Task: estimate the PET-OMAD-S+D3(BJ) (machine-learned potential) result for the (110) surface of zinc-blende CdTe (F-43m) (11.7 Å film).
Answer: surface energy σ 0.48 J/m²

Task: estimate the EAM (force field) result for a (0 0 1)-oriented MoSi2-type AlAu2 surface (17.5 Å film).
Answer: surface energy σ 1.40 J/m²

Task: estimate the PBEsol result for the (11-20) surface of α-LiGaO2 (R-3m) (7.3 Å film).
Answer: surface energy σ 1.66 J/m²

Q: What does HSE06@PBE give for MoTe4Br (P-1)?
A: The calculated band gap Eg is 1.21 eV.

Q: What does PBE give for TaNiSi2 (Pmn2_1)?
A: The mean atomic volume is 13.4 Å³ per atom.

Task: estimate the PBEsol result for Ag2PdSn (P3m1).
Answer: ΔHf -0.05 eV/atom

Q: What does PBEsol give for pyrite-type PtBi2 (Pa-3)?
A: The ΔHf is -0.23 eV/atom.

Task: estimate the B3LYP result for a (11-20)-oriented In3P2As surface (P3m1) (4.3 Å film).
Answer: calculated Eg^dir 2.732 eV

Task: estimate the HSEsol result for a (0 0 1)-oriented ordered Hf0.75Ti0.25O2 surface (Immm) (10.0 Å film).
Answer: calculated band gap Eg 3.12 eV

Q: What does PBE+D3(BJ) give for a sheet of BiSbSe2Te (R3m) (2 layers)?
A: The electron affinity χ is 4.72 eV.

Q: What does PBE give for the (111) surface of VPt3 (Pm-3m) (9.0 Å film)?
A: The net spin moment is 0.21 μ_B/atom.

Q: What does PBE give for a sheet of Sb3AsP3I3?
A: The mixing energy relative to isostructural As4P3I3 and Sb4P3I3 sheets is -6.656 meV/atom.

Task: estimate the SCAN result for a (0 0 1)-oriented Mg2ZnO3 surface (Immm) (18.1 Å film) (remark: doubtful: it includes the strain energy of another functional's geometry).
Answer: surface energy σ 2.34 J/m²

Task: estimate the optB88-vdW result for a (1 0 0)-oriented ordered Zr0.5Ti0.5Si surface (Pmn2_1) (7.5 Å film).
Answer: WF 3.97 eV

Task: estimate the PBEsol result for a (11-20)-oriented CuPt-ordered In0.5Ga0.5As surface (12.5 Å film).
Answer: IP 4.89 eV

Q: What does revTPSS give for As at a substitutional site in Si-II (1 in 32) (remark: doubtful: it includes the strain energy of another functional's geometry)?
A: The substitutional energy is 0.29 eV.

Task: estimate the PET-OMat-S (machine-learned potential) result for CuNiSn8 (C222).
Answer: transverse elastic wave velocity in the polycrystal 1.539 km/s and θD from the mean sound velocity 177.6 K

Q: What does PET-OMat-S (machine-learned potential) give for ordered PbSe0.5S0.5 (P4/mmm)?
A: The VRH shear modulus G is 24.49 GPa, the E_Hill is 63.40 GPa, the mixing enthalpy with respect to Fm-3m PbS and Fm-3m PbSe is 13.27 meV/atom, the Poisson's ratio from the Hill-averaged bulk and shear moduli is 0.294, the vL (polycrystal) is 3.320 km/s and the transverse elastic wave velocity in the polycrystal is 1.792 km/s.

Q: What does PBE give for Ni2HfTiO6 (R3)?
A: The transverse elastic wave velocity in the polycrystal is 3.213 km/s and the θD from the mean sound velocity is 483.4 K.

Task: estimate the PET-OMat-S (machine-learned potential) result for Ga3Al2P2As3 (R3m).
Answer: mean atomic volume 22.5 Å³ per atom

Q: What does PBE+D3(BJ) give for a two-dimensional (2D) nanosheet of HfZrS2Te2 (Pm) (2 layers)?
A: The DOS within ~0.2 eV of EF is 0.207 states/eV per atom.

Q: What does PBE+D3(BJ) give for a sheet of TaWS4 (C2/m) (1 layer)?
A: The ΔHf is -0.96 eV/atom.

Task: estimate the r2SCAN+SOC result for Nb3S4 (P63/m).
Answer: DOS within ~0.4 eV of EF 0.415 states/eV per atom

Q: What does PBE give for the (11-20) surface of Ca3SSe2 (P-6m2) (10.2 Å film)?
A: The IP is 4.62 eV.

Task: estimate the LDA result for a (11-20)-oriented SnGe2SeTe2 surface (P3m1) (4.1 Å film).
Answer: electron affinity χ 4.18 eV

Q: What does PBEsol give for AlGa3Sb3Bi (Pmm2)?
A: The VRH shear modulus G is 26.25 GPa, the E_Hill is 66.73 GPa, the maximum zone-centre phonon frequency ω_max of the modelled cell is 296.7 cm-1, the mixing enthalpy with respect to Pmm2 Ga4Sb3Bi and Pmm2 Al4Sb3Bi is 5.550 meV/atom, the Poisson's ratio from the Hill-averaged bulk and shear moduli is 0.271 and the vL (polycrystal) is 3.828 km/s.

Q: What does PBE give for a (0 1 0)-oriented TiCrO4 surface (Cmmm) (13.0 Å film)?
A: The WF is 6.01 eV.

Q: What does AM05 give for a neutral vacancy on the Al sublattice in Cu3Al (Pmmm) (32-atom cell)?
A: The DOS within ~0.4 eV of EF is 0.295 states/eV per atom.

Task: estimate the PBEsol result for Zr2As3PS12 (Pm).
Answer: calculated band gap Eg 0.85 eV

Q: What does LDA give for Au at the Co position (site 4 of 4) in ordered CoGe0.125Si0.875 (R3) (1 in 16)?
A: The calculated E_LUMO − E_HOMO is 0.000 eV.

Task: estimate the PBE result for the (110) surface of ZnTe (F-43m) (10.7 Å film).
Answer: IP 5.11 eV
Experimentally, it has an ionisation energy of 5.75 eV ((110) face).

Q: What does PBEsol give for ordered Al0.5Ga0.5P (Cm)?
A: The harmonic mean of the directional hole effective masses is 0.272 m_0.